Relaxed structures from a DFT study of Ag on Al's site in LaAlO3 (R-3c)

They can include metastable forms and reference structures, such as a clean host or a free molecule. Learned potentials proposed many of the starting structures, and made any amorphous part.

A periodic cell (1 Ag, 15 Al, 16 La and 48 O atoms, atomic moments summing to 1.9 μB), relaxed in r2SCAN with forces of up to 0.13 eV/Å left:
80
Lattice="-5.3688 3.0997 8.7405 -5.3688 -3.0997 -8.7405 0 -6.1993 8.7405" pbc="T T T"
La -5.401 -3.104 -5.42
Al -2.695 -1.555 -4.371
O -5.361 -4.586 -3.373
O -4.119 -2.214 -3.295
O -6.795 -2.314 -3.174
Al -5.374 -3.104 -2.186
O -3.957 -3.887 -1.2
La -5.394 -6.168 -1.121
O -6.636 -4.002 -1.083
La -8.03 -1.612 -1.103
La -2.685 -1.554 -1.098
O -5.393 -1.621 -1.004
Al -2.695 -4.655 0
Al -5.38 -0.007 -0.001
Ag -0.011 -0.008 0
O -5.295 -7.466 0.934
O -8.074 -3.03 0.975
O -2.623 -3.002 0.951
O -6.871 -0.623 1.028
O -4.106 -5.196 1.146
La -5.374 -3.103 1.072
O -1.665 -0.53 1.135
O -6.811 -5.362 1.236
O -4.223 -0.825 1.262
O -9.518 -0.845 1.438
Al -5.376 -6.156 2.215
Al -8.026 -1.582 2.219
Al -2.736 -1.575 2.214
O -6.577 -2.356 3.105
O -1.21 -2.303 3.119
O -6.641 -7.165 3.242
O -3.953 -7.02 3.152
La -8.053 -4.653 3.273
La -2.683 -4.68 3.269
O -3.907 -2.55 3.301
La -5.395 0.012 3.27
O -5.415 -4.762 3.448
O -9.244 -2.52 3.372
O -8.018 -0.099 3.417
O -2.777 -0.113 3.442
Al -5.38 -3.108 4.37
Al -0.011 -3.109 4.369
Al -2.694 1.542 4.367
O -7.981 -6.104 5.296
O -2.74 -6.114 5.324
O -5.346 -1.454 5.291
O -6.854 -3.666 5.438
O -1.515 -3.692 5.369
La -5.363 -6.226 5.47
La -2.708 -1.56 5.464
La -8.076 -1.534 5.474
O -4.115 0.947 5.491
O -9.548 -3.914 5.619
O -4.181 -3.859 5.633
O -6.806 0.807 5.586
Al -8.023 -4.639 6.527
Al -2.732 -4.631 6.52
Al -5.383 -0.059 6.523
O -1.244 -5.372 7.305
O -6.537 -5.388 7.478
O -3.947 -0.853 7.502
O -9.095 -5.684 7.602
O -6.651 -1.01 7.598
O -3.887 -5.59 7.711
La -5.387 -3.11 7.664
O -8.134 -3.208 7.789
O -2.684 -3.186 7.765
O -5.454 1.252 7.804
Al -2.694 -1.558 8.74
O -5.362 -4.591 9.741
La -8.074 -4.657 9.837
La -2.731 -4.604 9.845
O -4.124 -2.212 9.82
O -6.803 -2.327 9.939
La -5.361 -0.043 9.858
Al -5.385 -3.109 10.925
O -3.962 -3.898 11.911
O -6.639 -4.001 12.033
O -5.398 -1.629 12.112
La -5.359 -3.11 14.164

A periodic cell (1 Ag, 39 Al, 40 La and 120 O atoms, atomic moments summing to 1.9 μB), relaxed in r2SCAN:
200
Lattice="-2.6844 -4.6495 13.1107 8.0532 7.7492 8.7405 -13.4219 1.5498 4.3702" pbc="T T T"
Ag 0 0.001 0
O 1.448 2.42 3.236
La -5.376 -0.001 3.286
La 0.003 -0.006 3.306
O -1.245 2.136 3.265
O -2.852 -0.07 3.399
Al -8.047 1.556 4.367
Al -2.691 1.55 4.374
O -9.513 0.948 5.436
O 2.798 3.145 5.408
O -2.551 3.154 5.388
La -2.684 -1.546 5.469
O -6.827 0.689 5.546
O -1.448 0.697 5.537
O 1.24 0.936 5.458
O -4.144 0.98 5.47
La -5.375 3.111 5.464
La 0.002 3.1 5.474
Al -5.367 0.004 6.557
Al 0 0 6.561
Al -2.684 4.65 6.555
Al 2.682 4.647 6.555
O -3.898 -0.676 7.545
O -9.25 -0.698 7.559
La -2.684 1.549 7.64
La -8.048 1.556 7.65
O -3.931 3.696 7.63
O 1.434 3.714 7.649
O -6.616 3.949 7.582
O -1.248 3.953 7.589
O 4.12 3.95 7.588
La 5.348 6.18 7.647
O -6.586 -0.956 7.666
O -1.233 -0.94 7.664
O -10.815 1.496 7.741
O -5.492 1.501 7.726
O -0.114 1.507 7.709
O -9.3 3.718 7.651
O 2.573 6.156 7.704
Al -8.053 -1.549 8.741
Al -2.692 -1.541 8.732
Al -10.734 3.103 8.749
Al -5.367 3.102 8.734
Al 0.001 3.098 8.739
O -5.232 4.699 9.73
O -4.187 -2.114 9.758
O -13.313 0.045 9.773
La -10.738 0.01 9.845
La -5.383 0.022 9.826
La -0.008 0.021 9.831
O -7.946 0.057 9.76
O -2.579 0.05 9.767
O -6.805 2.503 9.845
O -1.431 2.483 9.831
La -2.677 4.64 9.823
La 2.675 4.644 9.831
La -8.065 4.651 9.832
O 0.114 4.688 9.771
O 1.215 7.143 9.805
O -1.466 -2.408 9.914
O 1.247 2.245 9.892
O -9.491 2.264 9.916
O -4.118 2.26 9.897
O -1.453 6.884 9.908
O 3.855 6.859 9.938
O 6.418 7.222 9.9
Al -5.412 -3.069 10.887
Al -8.058 1.552 10.931
Al -2.682 1.555 10.922
Al 2.685 1.55 10.926
Al -5.372 6.145 10.889
Al 0.006 6.195 10.918
Al 5.325 6.179 10.956
O -3.917 -3.676 11.767
O -1.246 0.844 11.946
O -11.972 0.86 11.946
O -3.917 5.463 11.934
O 1.453 5.506 11.941
La -8.063 -1.546 12.019
La -2.683 -1.511 12.004
O -9.301 0.595 12.019
O -3.938 0.626 12.018
O 1.436 0.603 12.006
O -6.62 0.857 11.951
La -10.734 3.098 12.022
La -5.361 3.08 12.018
La 0.003 3.095 12.018
O -6.63 5.174 11.968
O 4.138 5.217 12.031
O -1.231 5.26 12.025
La -2.646 7.694 12.01
O -10.859 -1.603 12.094
O -5.497 -1.574 12.076
O -0.129 -1.597 12.099
O -8.193 3.03 12.111
O -2.777 3.045 12.086
O 2.556 3.048 12.088
O -5.587 7.516 12.092
O -0.108 7.705 12.076
Al -10.74 0.004 13.113
Al -5.378 0.013 13.111
Al 0.001 0.013 13.113
Al -8.054 4.638 13.108
Al -2.674 4.638 13.11
Al 2.687 4.646 13.109
O -7.944 -3.055 14.145
O -2.465 -2.865 14.13
O -10.608 1.603 14.134
O -5.276 1.605 14.135
O 0.141 1.621 14.111
O -7.923 6.247 14.123
O -2.556 6.225 14.145
O 2.807 6.253 14.129
La -10.728 -3.098 14.196
La -5.406 -3.044 14.211
O -12.191 -0.567 14.19
O -6.82 -0.61 14.196
La -8.056 1.555 14.203
La -2.691 1.571 14.202
La 2.682 1.552 14.2
O -9.488 4.047 14.216
O -4.115 4.024 14.202
O 1.249 4.056 14.202
La -5.369 6.161 14.217
La 0.01 6.197 14.203
O -9.505 -0.856 14.28
O -4.135 -0.813 14.287
O -1.423 -0.523 14.253
O -6.806 3.806 14.275
O -1.433 3.794 14.271
O 3.92 3.79 14.276
O -4.135 8.326 14.454
Al -13.377 -1.529 15.266
Al -8.059 -1.545 15.304
Al -2.681 -1.494 15.332
Al -5.37 3.096 15.299
Al 0.006 3.098 15.29
Al -2.64 7.719 15.334
O -14.471 -2.572 16.322
O -11.907 -2.209 16.284
O -6.599 -2.234 16.314
O -9.3 2.405 16.329
O -3.934 2.39 16.324
O 1.439 2.386 16.305
O -6.586 7.058 16.308
O -9.267 -2.493 16.417
La -10.727 0.007 16.389
La -5.376 0.01 16.398
La 0.012 0 16.389
O -1.248 2.147 16.376
O -6.621 2.168 16.39
La -8.044 4.629 16.392
La -2.672 4.629 16.397
La 2.687 4.64 16.377
O 5.261 4.605 16.449
O -8.166 -0.038 16.45
O -2.821 -0.048 16.491
O -5.474 4.6 16.454
O -0.107 4.593 16.462
O -3.866 6.764 16.464
Al -2.685 1.549 17.487
Al 2.681 1.548 17.473
Al -8.053 1.552 17.483
Al -5.36 6.191 17.489
O -10.626 -1.505 18.518
O -7.939 3.143 18.513
O -2.56 3.15 18.496
O 2.762 3.154 18.481
La -13.4 -1.53 18.574
O -12.172 0.7 18.633
O -6.804 0.698 18.632
O -1.437 0.702 18.639
O -9.486 0.936 18.572
O 1.247 0.932 18.57
O -4.121 0.955 18.592
La -5.37 3.102 18.58
La -0.004 3.094 18.572
O -6.82 5.59 18.558
O -1.466 5.607 18.556
O -4.155 5.326 18.676
O 1.197 5.348 18.663
Al -10.734 0.003 19.667
Al -8.052 4.65 19.66
Al -2.686 4.646 19.665
La -8.054 1.551 20.749
O -6.605 3.953 20.684
O -1.225 3.961 20.676
O -10.851 1.505 20.813
O -5.502 1.497 20.834
La -2.676 1.539 20.757
O -9.292 3.715 20.764
O -3.909 3.67 20.752
O 1.46 3.702 20.785
La -5.366 6.196 20.752
Al -5.362 3.1 21.848
Al -0.005 3.094 21.854
O -5.2 4.721 22.823
La -8.055 4.656 22.916
O -9.501 2.231 22.985
O -6.808 2.514 22.956

A periodic cell (1 Ag, 15 Al, 16 La and 48 O atoms, charge -1, atomic moments summing to 1 μB), relaxed in r2SCAN with forces of up to 0.10 eV/Å left:
80
Lattice="-5.3688 3.0997 8.7405 -5.3688 -3.0997 -8.7405 0 -6.1993 8.7405" pbc="T T T"
Ag -5.368 -3.099 -8.739
La -5.347 -3.092 -5.521
Al -8.053 -1.549 -4.369
Al -2.684 -1.549 -4.369
O -5.25 -4.659 -3.259
O -6.764 -2.435 -3.287
O -4.085 -2.231 -3.281
Al -5.37 -3.1 -2.191
La -5.371 -6.167 -1.089
O -6.651 -3.972 -1.094
O -3.96 -3.745 -1.089
La -8.029 -1.567 -1.056
O -5.495 -1.541 -1.111
La -2.721 -1.539 -1.077
Al -2.684 -4.649 0.001
Al -5.369 0.001 0.001
O -6.768 -5.641 1.009
O -6.812 -0.651 1.047
O -4.082 -5.217 1.145
La -5.356 -3.106 1.096
O -2.502 -3.075 1.059
O -4.182 -0.94 1.144
O -5.016 -7.645 1.226
O -7.783 -3.214 1.199
O -9.397 -1.23 1.233
O -1.636 -0.548 1.162
Al -5.363 -6.158 2.214
Al -7.991 -1.606 2.245
Al -2.719 -1.563 2.215
O -6.653 -7.139 3.233
O -1.184 -2.15 3.208
O -8.229 0.043 3.225
La -8.081 -4.679 3.29
La -2.654 -4.664 3.27
O -5.611 -4.627 3.255
O -3.904 -2.528 3.293
O -6.556 -2.104 3.301
La -5.365 0.046 3.282
O -3.964 -6.755 3.38
O -9.206 -2.508 3.436
O -2.899 -0.036 3.355
Al -5.369 -3.099 4.371
Al 0 -3.099 4.371
O -1.531 -3.689 5.307
O -7.839 -6.161 5.388
O -4.181 -4.093 5.441
O -6.833 -3.67 5.45
O -6.774 0.557 5.362
La -5.373 -6.245 5.463
O -2.509 -6.241 5.518
O -9.553 -4.048 5.534
O -5.125 -1.571 5.488
La -8.085 -1.533 5.472
La -2.655 -1.518 5.452
O -4.084 0.941 5.509
Al -8.018 -4.634 6.527
Al -2.746 -4.592 6.498
Al -5.374 -0.04 6.528
O -1.34 -4.968 7.508
O -2.953 -2.984 7.543
O -5.721 1.448 7.515
O -9.101 -5.649 7.58
O -6.555 -5.258 7.599
La -5.381 -3.092 7.647
O -6.655 -0.981 7.598
O -3.925 -5.547 7.696
O -8.235 -3.122 7.684
O -3.968 -0.556 7.733
Al -2.684 -1.549 8.741
La -8.016 -4.657 9.819
La -2.709 -4.63 9.799
O -6.777 -2.452 9.831
O -4.086 -2.226 9.837
La -5.366 -0.029 9.831
O -5.242 -4.657 9.854
Al -5.367 -3.098 10.934
O -6.653 -3.967 12.023
O -3.973 -3.763 12.03
O -5.487 -1.539 12.001
La -5.39 -3.106 14.262

The host's own cell (LaAlO3), relaxed in HSE06 with the lattice held:
{"group": "R-3c", "cell": {"a": 5.369, "c": 13.111}, "sites": [["Al", "6b", 0, 0, 0], ["La", "6a", 0, 0, 0.25], ["O", "18e", 0, 0.4644, 0.25]]}

A periodic cell (1 Ag, 15 Al, 16 La and 48 O atoms, charge +2), relaxed in HSE06 with forces of up to 0.13 eV/Å left:
80
Lattice="-5.3688 3.0997 8.7405 -5.3688 -3.0997 -8.7405 0 -6.1993 8.7405" pbc="T T T"
La -5.37 -3.096 -5.416
Al -2.685 -1.55 -4.369
O -5.223 -4.644 -3.285
O -6.777 -2.443 -3.283
O -4.092 -2.197 -3.271
Al -5.369 -3.099 -2.195
La -5.346 -6.092 -1.11
O -6.657 -3.987 -1.109
O -3.969 -3.77 -1.096
La -7.976 -1.623 -1.105
O -5.496 -1.556 -1.091
La -2.788 -1.581 -1.108
Al -2.685 -4.65 0.001
Al -5.37 -0.001 0.001
Ag -0.001 0 0.001
O -2.501 -3.058 1.049
O -5.039 -7.745 1.12
O -6.765 -5.59 1.055
O -4.098 -5.252 1.134
O -7.868 -3.112 1.117
La -5.37 -3.102 1.119
O -9.555 -1.064 1.114
O -4.13 -0.919 1.124
O -6.824 -0.635 1.067
O -1.508 -0.48 1.131
Al -5.378 -6.146 2.221
Al -8.005 -1.568 2.221
Al -2.724 -1.584 2.217
O -6.641 -7.134 3.239
O -1.244 -2.179 3.244
O -8.238 0.007 3.25
O -3.966 -6.81 3.308
La -2.681 -4.661 3.29
La -8.065 -4.645 3.29
O -5.587 -4.642 3.289
O -9.288 -2.474 3.297
O -3.934 -2.52 3.274
O -6.599 -2.148 3.285
La -5.358 0.009 3.288
O -2.863 -0.031 3.308
Al -5.369 -3.099 4.372
Al -0.001 -3.1 4.371
Al -2.686 1.55 4.371
O -7.875 -6.169 5.434
O -1.452 -3.726 5.445
O -6.773 0.609 5.434
La -5.381 -6.209 5.454
O -2.501 -6.207 5.493
O -4.14 -4.051 5.458
O -9.496 -4.021 5.498
O -6.805 -3.679 5.469
O -5.152 -1.557 5.454
La -2.673 -1.556 5.452
La -8.059 -1.538 5.453
O -4.098 0.932 5.503
Al -8.016 -4.616 6.524
Al -2.733 -4.631 6.522
Al -5.361 -0.053 6.523
O -9.231 -5.719 7.611
O -6.609 -5.28 7.618
O -1.184 -5.135 7.629
La -5.369 -3.098 7.624
O -2.872 -3.088 7.625
O -6.641 -0.949 7.608
O -5.701 1.546 7.623
O -3.915 -5.564 7.676
O -8.238 -3.142 7.694
O -3.974 -0.611 7.687
Al -2.685 -1.55 8.742
O -5.244 -4.644 9.833
La -2.764 -4.577 9.848
O -6.771 -2.431 9.837
La -7.951 -4.62 9.85
O -4.083 -2.213 9.85
La -5.393 -0.108 9.852
Al -5.371 -3.101 10.937
O -6.647 -4.003 12.012
O -3.963 -3.757 12.025
O -5.517 -1.557 12.027
La -5.369 -3.105 14.158

A periodic cell (1 Ag, 15 Al, 16 La and 48 O atoms, charge +1, net moment 1 μB), relaxed in HSE06 with forces of up to 0.15 eV/Å left:
80
Lattice="-5.3688 3.0997 8.7405 -5.3688 -3.0997 -8.7405 0 -6.1993 8.7405" pbc="T T T"
La -5.347 -3.097 -5.43
Al -2.685 -1.55 -4.369
O -6.8 -2.47 -3.272
O -4.121 -2.232 -3.327
O -5.256 -4.676 -3.235
Al -5.37 -3.096 -2.191
La -5.352 -6.102 -1.111
O -3.94 -3.726 -1.103
La -7.992 -1.587 -1.088
La -2.754 -1.559 -1.112
O -5.474 -1.516 -1.142
O -6.626 -3.949 -1.047
Al -2.685 -4.65 0.001
Al -5.37 0 0.001
Ag -0.001 0 0.001
O -6.79 -5.655 1.041
O -6.835 -0.678 1.014
O -1.588 -0.577 0.995
O -4.126 -5.311 1.055
La -5.367 -3.106 1.109
O -2.546 -3.116 1.121
O -4.16 -0.951 1.134
O -5.104 -7.815 1.245
O -7.847 -3.196 1.2
O -9.498 -1.177 1.196
Al -5.374 -6.163 2.206
Al -8.01 -1.585 2.226
Al -2.708 -1.572 2.209
O -5.545 -4.599 3.212
O -1.185 -2.131 3.205
O -8.198 0.044 3.214
O -2.823 0.016 3.248
O -6.615 -7.078 3.314
O -3.938 -6.776 3.303
La -8.057 -4.659 3.289
La -2.682 -4.651 3.278
O -6.558 -2.108 3.282
La -5.352 0.02 3.287
O -9.221 -2.472 3.421
O -3.892 -2.463 3.35
Al -5.37 -3.1 4.371
Al -0.001 -3.1 4.371
Al -2.685 1.55 4.371
O -1.518 -3.728 5.321
O -6.848 -3.737 5.392
O -6.801 0.576 5.439
O -4.124 0.878 5.428
O -7.916 -6.216 5.494
La -5.386 -6.22 5.455
O -2.54 -6.244 5.529
O -9.554 -4.069 5.537
O -4.181 -4.092 5.46
O -5.194 -1.6 5.53
La -8.058 -1.549 5.465
La -2.683 -1.542 5.453
Al -8.031 -4.629 6.533
Al -2.729 -4.614 6.517
Al -5.365 -0.037 6.537
O -1.242 -5.023 7.546
O -2.892 -3.003 7.542
O -5.636 1.615 7.497
O -6.58 -5.249 7.608
O -8.194 -3.084 7.621
La -5.372 -3.094 7.634
O -9.152 -5.623 7.747
O -3.905 -5.523 7.728
O -6.613 -0.889 7.688
O -3.949 -0.544 7.701
Al -2.685 -1.55 8.742
La -2.748 -4.613 9.83
O -6.8 -2.473 9.846
O -4.114 -2.251 9.789
O -5.266 -4.684 9.884
La -7.985 -4.642 9.854
La -5.387 -0.098 9.854
Al -5.369 -3.104 10.933
O -3.94 -3.73 12.014
O -5.484 -1.524 11.977
O -6.619 -3.968 12.069
La -5.391 -3.104 14.172

A periodic cell (1 Ag, 15 Al, 16 La and 48 O atoms, net moment 2 μB), relaxed in HSE06 with forces of up to 0.15 eV/Å left:
80
Lattice="-5.3688 3.0997 8.7405 -5.3688 -3.0997 -8.7405 0 -6.1993 8.7405" pbc="T T T"
La -5.359 -3.086 -5.457
Al -2.685 -1.55 -4.369
O -6.805 -2.477 -3.264
O -4.126 -2.236 -3.333
O -5.256 -4.682 -3.229
Al -5.369 -3.097 -2.19
La -5.346 -6.124 -1.093
O -3.934 -3.722 -1.107
La -8.012 -1.571 -1.094
La -2.723 -1.559 -1.094
O -5.484 -1.519 -1.141
O -6.617 -3.966 -1.045
Al -2.685 -4.65 0.001
Al -5.37 0 0.001
Ag -0.001 0 0
O -6.866 -0.657 0.993
O -1.674 -0.607 1.049
O -6.802 -5.641 1.056
O -4.124 -5.273 1.067
La -5.38 -3.11 1.099
O -2.544 -3.119 1.117
O -7.855 -3.185 1.192
O -9.509 -1.169 1.196
O -4.222 -0.974 1.162
O -5.078 -7.716 1.291
Al -5.365 -6.155 2.22
Al -8.02 -1.577 2.216
Al -2.727 -1.568 2.215
O -5.567 -4.591 3.222
O -1.19 -2.135 3.217
O -8.228 0.06 3.187
O -6.617 -7.09 3.317
La -8.066 -4.659 3.285
La -2.666 -4.651 3.275
O -6.557 -2.092 3.273
La -5.359 0.033 3.283
O -2.849 0.006 3.282
O -3.924 -6.725 3.354
O -9.222 -2.467 3.416
O -3.891 -2.488 3.355
Al -5.37 -3.1 4.371
Al -0.001 -3.1 4.371
Al -2.685 1.55 4.371
O -1.518 -3.73 5.326
O -6.849 -3.714 5.387
O -6.815 0.526 5.388
O -4.123 0.892 5.425
O -7.891 -6.206 5.461
La -5.381 -6.235 5.458
O -9.548 -4.065 5.525
O -4.182 -4.109 5.468
La -8.071 -1.551 5.468
O -5.172 -1.608 5.519
La -2.675 -1.539 5.458
O -2.513 -6.26 5.555
Al -8.013 -4.631 6.528
Al -2.719 -4.623 6.526
Al -5.374 -0.046 6.522
O -1.23 -5.03 7.548
O -5.66 1.516 7.451
O -6.517 -5.226 7.58
O -8.195 -3.08 7.626
La -5.361 -3.088 7.642
O -2.885 -3.016 7.551
O -9.065 -5.594 7.694
O -3.873 -5.543 7.75
O -6.615 -0.926 7.675
O -3.937 -0.559 7.686
Al -2.685 -1.55 8.741
La -8.015 -4.639 9.836
La -2.725 -4.631 9.838
O -6.805 -2.477 9.849
O -4.122 -2.237 9.787
La -5.392 -0.078 9.835
O -5.254 -4.681 9.883
Al -5.371 -3.103 10.932
O -3.934 -3.723 12.007
O -5.483 -1.518 11.971
O -6.613 -3.965 12.076
La -5.383 -3.109 14.201

A periodic cell (1 Ag, 15 Al, 16 La and 48 O atoms, charge -1, net moment 1 μB), relaxed in HSE06:
80
Lattice="-5.3688 3.0997 8.7405 -5.3688 -3.0997 -8.7405 0 -6.1993 8.7405" pbc="T T T"
La -5.383 -3.08 -5.519
Al -2.685 -1.55 -4.369
O -5.223 -4.637 -3.289
O -6.768 -2.437 -3.282
O -4.081 -2.193 -3.247
Al -5.366 -3.101 -2.19
La -5.367 -6.167 -1.054
O -6.65 -4.01 -1.118
O -3.965 -3.757 -1.09
La -8.037 -1.588 -1.076
O -5.536 -1.559 -1.086
La -2.71 -1.564 -1.084
Al -2.685 -4.65 0.001
Al -5.37 0 0.001
Ag -0.001 0 0.001
O -6.777 -5.588 1.045
O -2.443 -3.037 1.007
O -7.811 -3.147 1.135
La -5.371 -3.086 1.103
O -4.179 -0.94 1.138
O -6.823 -0.612 1.068
O -4.957 -7.512 1.231
O -4.069 -5.111 1.203
O -9.447 -1.154 1.158
O -1.609 -0.502 1.232
Al -5.349 -6.116 2.244
Al -8.026 -1.575 2.215
Al -2.719 -1.563 2.213
O -6.654 -7.167 3.222
O -3.921 -2.564 3.248
O -1.22 -2.174 3.235
O -8.309 0.043 3.216
La -8.09 -4.667 3.282
La -2.643 -4.655 3.292
O -5.657 -4.627 3.303
O -6.591 -2.104 3.296
La -5.37 0.032 3.272
O -3.956 -6.703 3.439
O -9.251 -2.516 3.351
O -2.926 -0.057 3.385
Al -5.37 -3.1 4.371
Al -0.001 -3.1 4.371
Al -2.685 1.55 4.371
O -6.784 0.504 5.304
O -7.812 -6.143 5.358
O -4.148 -4.095 5.446
O -1.488 -3.685 5.392
O -5.083 -1.573 5.439
La -5.369 -6.232 5.47
O -2.43 -6.242 5.526
O -9.519 -4.025 5.508
O -6.819 -3.635 5.494
La -8.098 -1.543 5.45
La -2.648 -1.534 5.461
O -4.084 0.966 5.52
Al -8.02 -4.637 6.529
Al -2.713 -4.625 6.527
Al -5.39 -0.084 6.498
O -9.131 -5.697 7.511
O -6.67 -1.089 7.539
O -5.782 1.312 7.511
O -6.561 -5.26 7.605
O -1.293 -5.047 7.584
La -5.367 -3.114 7.64
O -2.928 -3.053 7.607
O -3.916 -5.588 7.674
O -8.296 -3.163 7.736
O -3.962 -0.612 7.697
Al -2.685 -1.55 8.741
La -8.03 -4.638 9.827
O -5.204 -4.64 9.828
La -2.703 -4.611 9.818
O -6.774 -2.443 9.833
La -5.372 -0.032 9.796
O -4.09 -2.189 9.86
Al -5.372 -3.099 10.933
O -6.659 -4.006 11.989
O -3.971 -3.763 12.024
O -5.516 -1.562 12.031
La -5.354 -3.121 14.261

A periodic cell (1 Ag, 15 Al, 16 La and 48 O atoms, charge -2), relaxed in HSE06:
80
Lattice="-5.3688 3.0997 8.7405 -5.3688 -3.0997 -8.7405 0 -6.1993 8.7405" pbc="T T T"
La -5.37 -3.096 -5.654
O -5.228 -4.655 -3.274
O -6.789 -2.434 -3.263
O -4.082 -2.192 -3.259
Al -5.367 -3.1 -2.208
La -5.368 -6.156 -1.061
O -6.636 -3.998 -1.104
O -3.962 -3.752 -1.1
La -8.008 -1.576 -1.065
O -5.509 -1.561 -1.092
La -2.728 -1.566 -1.062
O -6.804 -5.59 1.034
O -2.485 -3.09 1.026
O -6.811 -0.6 1.036
O -4.099 -5.188 1.143
O -7.816 -3.141 1.13
La -5.368 -3.1 1.082
O -4.186 -0.951 1.139
O -5.075 -7.621 1.228
O -9.443 -1.089 1.249
O -1.594 -0.569 1.246
Al -5.362 -6.156 2.212
Al -8.02 -1.577 2.214
Al -2.723 -1.565 2.213
O -6.655 -7.158 3.238
La -2.646 -4.656 3.25
O -3.911 -2.567 3.248
O -1.215 -2.188 3.238
La -5.381 0.037 3.249
La -8.075 -4.679 3.25
O -5.631 -4.639 3.262
O -6.563 -2.111 3.251
O -8.239 0.029 3.253
O -3.933 -6.73 3.391
O -9.224 -2.543 3.395
O -2.952 -0.05 3.406
Al -8.053 -7.745 4.377
Al -5.368 -3.099 4.351
Al -0.003 -3.101 4.377
Al -8.05 1.546 4.376
O -7.818 -6.135 5.348
O -4.172 -4.109 5.421
O -1.507 -3.694 5.357
O -6.844 -3.621 5.424
O -5.084 -1.55 5.412
O -6.775 0.549 5.357
La -5.364 -6.25 5.452
O -2.428 -6.227 5.533
O -9.555 -4.077 5.549
La -8.1 -1.528 5.451
La -2.644 -1.523 5.454
O -4.122 1.022 5.553
Al -7.971 -4.627 6.513
Al -2.743 -4.589 6.512
Al -5.392 -0.083 6.513
O -6.412 -5.22 7.503
O -3.008 -2.952 7.517
O -6.683 -1.148 7.498
La -5.367 -3.101 7.644
O -8.812 -5.645 7.694
O -3.884 -5.594 7.684
O -1.436 -4.824 7.684
O -8.276 -3.147 7.697
O -3.954 -0.568 7.688
O -5.859 1.142 7.705
Al -5.347 -6.18 8.723
Al -8.048 -1.577 8.721
Al -2.71 -1.539 8.723
La -8.106 -4.688 9.789
La -2.629 -4.672 9.785
O -5.192 -4.645 9.83
O -6.798 -2.47 9.837
O -4.109 -2.168 9.843
La -5.375 0.055 9.794
Al -5.369 -3.101 10.891
O -6.626 -3.995 12.024
O -3.973 -3.747 12.03
O -5.514 -1.574 12.036
La -5.371 -3.101 14.096
Ag -5.362 -3.116 17.046

The host's own cell (LaAlO3), relaxed in DD-RSH-CAM with the lattice held:
{"group": "R-3c", "cell": {"a": 5.369, "c": 13.111}, "sites": [["Al", "6b", 0, 0, 0], ["La", "6a", 0, 0, 0.25], ["O", "18e", 0, 0.4665, 0.25]]}

A periodic cell (1 Ag, 15 Al, 16 La and 48 O atoms, charge +2), relaxed in DD-RSH-CAM with forces of up to 0.19 eV/Å left:
80
Lattice="-5.3688 3.0997 8.7405 -5.3688 -3.0997 -8.7405 0 -6.1993 8.7405" pbc="T T T"
La -5.37 -3.094 -5.415
Al -2.685 -1.55 -4.369
O -5.23 -4.644 -3.284
O -6.773 -2.438 -3.282
O -4.09 -2.203 -3.271
Al -5.368 -3.099 -2.194
La -5.347 -6.093 -1.111
O -6.658 -3.983 -1.107
O -3.969 -3.773 -1.096
La -7.976 -1.619 -1.107
O -5.492 -1.555 -1.093
La -2.786 -1.58 -1.109
Al -2.685 -4.649 0.001
Al -5.37 -0.001 0.001
Ag -0.001 -0.001 0.001
O -5.051 -7.754 1.114
O -6.763 -5.586 1.058
O -4.097 -5.259 1.13
O -7.876 -3.111 1.116
La -5.371 -3.102 1.117
O -2.508 -3.059 1.054
O -9.557 -1.052 1.107
O -4.126 -0.915 1.122
O -6.822 -0.641 1.068
O -1.495 -0.488 1.123
Al -5.377 -6.143 2.224
Al -8.003 -1.571 2.223
Al -2.727 -1.584 2.22
O -6.642 -7.128 3.24
O -1.248 -2.182 3.245
O -8.232 0.006 3.248
O -3.968 -6.815 3.307
La -2.681 -4.662 3.291
La -8.065 -4.644 3.289
O -5.577 -4.642 3.287
O -9.291 -2.467 3.298
O -3.938 -2.51 3.275
O -6.603 -2.156 3.285
La -5.358 0.009 3.288
O -2.857 -0.03 3.308
Al -5.369 -3.1 4.372
Al -0.001 -3.1 4.371
Al -2.685 1.55 4.371
O -7.881 -6.169 5.435
O -1.449 -3.731 5.444
O -6.771 0.613 5.435
La -5.381 -6.208 5.454
O -2.507 -6.206 5.493
O -9.491 -4.017 5.497
O -4.135 -4.043 5.459
O -6.801 -3.688 5.468
O -5.162 -1.557 5.456
La -2.674 -1.555 5.454
La -8.058 -1.538 5.452
O -4.097 0.927 5.502
Al -8.012 -4.615 6.522
Al -2.735 -4.63 6.519
Al -5.362 -0.055 6.52
O -9.244 -5.712 7.62
O -6.613 -5.284 7.621
O -1.182 -5.148 7.636
La -5.369 -3.098 7.625
O -2.865 -3.09 7.626
O -6.642 -0.941 7.612
O -5.689 1.555 7.629
O -3.918 -5.558 7.674
O -8.231 -3.14 7.689
O -3.976 -0.615 7.684
Al -2.685 -1.55 8.742
O -5.249 -4.645 9.834
La -2.764 -4.582 9.849
O -6.77 -2.428 9.838
O -4.082 -2.218 9.848
La -7.955 -4.62 9.85
La -5.392 -0.108 9.853
Al -5.371 -3.101 10.937
O -6.65 -3.998 12.013
O -3.965 -3.762 12.024
O -5.51 -1.556 12.025
La -5.37 -3.105 14.158
